{"compound": "CF2", "space_group": "Pnma, No. 62", "method": "HSE06", "theoretical lowest direct bandgap [eV]": 6.93}
{"compound": "tetragonal LaOCl", "space_group": "P4/nmm, No. 129", "method": "HSE06", "theoretical lowest direct bandgap [eV]": 5.70}
{"compound": "MoVGaO7", "space_group": "Ama2, No. 40", "method": "PBE", "theoretical lowest direct bandgap [eV]": 3.20}
{"compound": "Cr2MnSe3S", "space_group": "Cm, No. 8", "method": "HSE06", "theoretical lowest direct bandgap [eV]": 1.59}
{"compound": "MgGd2Te4", "space_group": "Imma, No. 74", "method": "r2SCAN", "theoretical lowest direct bandgap [eV]": 1.00}
{"compound": "Zr3N2Se2I2", "space_group": "P-3m1", "method": "HSE06", "theoretical lowest direct bandgap [eV]": 1.65}
{"compound": "Pd2AgRbO4", "space_group": "I4/mmm, No. 139", "method": "HSE06", "theoretical lowest direct bandgap [eV]": 0.37}
{"compound": "MgCu2O4", "space_group": "P42/m, No. 84", "method": "r2SCAN", "theoretical lowest direct bandgap [eV]": 1.17}
{"compound": "In5AgSe8", "space_group": "P-42m, No. 111", "measured": "band gap 1.1 eV (polycrystal, UV-vis absorption edge)", "method": "HSE06", "theoretical lowest direct bandgap [eV]": 1.27}
{"compound": "Fe2O3", "space_group": "Pna21", "measured": "Fe2O3 (Pna21): band gap 2.1 eV (film, Tauc plot); Fe2O3 (hematite, R-3c): density 5.26 g/cm³ (from specific gravity)", "method": "HSE06", "theoretical lowest direct bandgap [eV]": 3.32, "mass density [g/cm^3]": 5.01}
{"compound": "CsInH2", "space_group": "Cmcm", "method": "HSE06", "theoretical lowest direct bandgap [eV]": 1.45}
{"compound": "SnMg4BaAs2", "space_group": "R-3m, No. 166", "method": "HSE06", "theoretical lowest direct bandgap [eV]": 0.79}